DFT results

DyCo3Ga2 (P6/mmm, No. 191) by r²SCAN → average volume per atom 14.7 Å³ per atom
CaAl3 (P63/mmc) by r²SCAN → average volume per atom 20.3 Å³ per atom
Tl3SnV2F9 (P-3m1) by r2SCAN+U → average volume per atom 16.4 Å³ per atom
Cs3KCr2Br9 (P-3m1, No. 164) by r2SCAN+U+rVV10 → average volume per atom 32.9 Å³ per atom
FrAuPo (Pmma, No. 51) by r2SCAN+rVV10 → average volume per atom 41.7 Å³ per atom
Mg2CuGa6 (C2/m, No. 12) by r²SCAN → average volume per atom 17.4 Å³ per atom
Zr2Pd2In (P4_2/mnm, No. 136) by r²SCAN → average volume per atom 19.2 Å³ per atom
PtC2N2H8Cl2 (P-1) by r2SCAN+rVV10 → average volume per atom 10.0 Å³ per atom [experiment: volume = 10.53 Å³/atom (294 K, diffraction)]
Nb3NiAl3Ge2 (P-62m, No. 189) by r²SCAN → average volume per atom 15.2 Å³ per atom
Ca3Mg4Ge4 (Immm, No. 71) by r²SCAN → average volume per atom 22.4 Å³ per atom
CaTiGeO5 (C2/c) by r²SCAN → average volume per atom 12.1 Å³ per atom
MgZr2 (R-3m, No. 166) by r²SCAN → average volume per atom 23.5 Å³ per atom
La2Co3Si (R-3m, No. 166) by r²SCAN → average volume per atom 16.6 Å³ per atom
Tl3(SeO4)2 (R-3m, No. 166) by r2SCAN+rVV10 → average volume per atom 15.8 Å³ per atom
Y2ZnSb4 (P-4m2, No. 115) by r2SCAN+rVV10 → average volume per atom 26.0 Å³ per atom
Ba2GaSn2 (Amm2, No. 38) by r²SCAN → average volume per atom 34.5 Å³ per atom